V3Ru [Pm-3n] by LDA -> average volume per atom 13 A^3/atom
marcasite-type FeSe2 [Pnnm], +1% biaxial strain in the (010) plane by r2SCAN -> average volume per atom 17 A^3/atom [experiment: unstrained FeSe2 (Pnnm): volume 16.61 Å³/atom (diffraction)]
strontium calcium cadmium oxide Sr4CaCdO6 [C2/m, no. 12] by PBEsol -> average volume per atom 16 A^3/atom
W2Mo2S7Se [P3m1, no. 156], ε_biax = -0.75% in the (0001) plane by SCAN+rVV10 -> average volume per atom 18 A^3/atom
GaBNAs [P-6m2], -1% biaxial strain in the (0001) plane by r2SCAN+D3(BJ) -> average volume per atom 16 A^3/atom
barium calcium zinc arsenide BaCaZnAs2 [Cmc2_1, no. 36] by PET-OMat-S (machine-learned potential) -> average volume per atom 27 A^3/atom
ruthenium (Ru) by GFN1-xTB (tight binding) -> average volume per atom 14 A^3/atom [experiment: volume 13.57 Å³/atom (diffraction)]
calcium mercury arsenide CaHgAs [P-1, no. 2] by N12 -> average volume per atom 25 A^3/atom
TaIrRhZn intermetallic [I-4m2, no. 119] by SevenNet-l3i5 (machine-learned potential) -> average volume per atom 15 A^3/atom
AgAuSn intermetallic [F-43m, no. 216] by HSE06 -> average volume per atom 23 A^3/atom
chromium copper telluride CrCuTe4 [P2/m, no. 10], ε_biax = -3% in the (100) plane by HSEsol -> average volume per atom 25 A^3/atom
niobium gold carbide Nb2AuC [P6_3/mmc, no. 194] by r2SCAN -> average volume per atom 15 A^3/atom
titanium tin platinum selenide TiSnPtSe6 [P312, no. 149], at a pressure of 3 GPa by r2SCAN+rVV10 -> average volume per atom 22 A^3/atom
wurtzite cadmium selenide [P6_3mc, no. 186] by BEEF-vdW -> average volume per atom 31 A^3/atom [experiment: volume 28.05 Å³/atom (diffraction)]
rubidium yttrium silver sulfide RbY2AgS4 [P-6m2, no. 187] by rSCAN -> average volume per atom 24 A^3/atom
WRu3Al2 intermetallic [P4/mmm, no. 123] by PBEsol -> average volume per atom 14 A^3/atom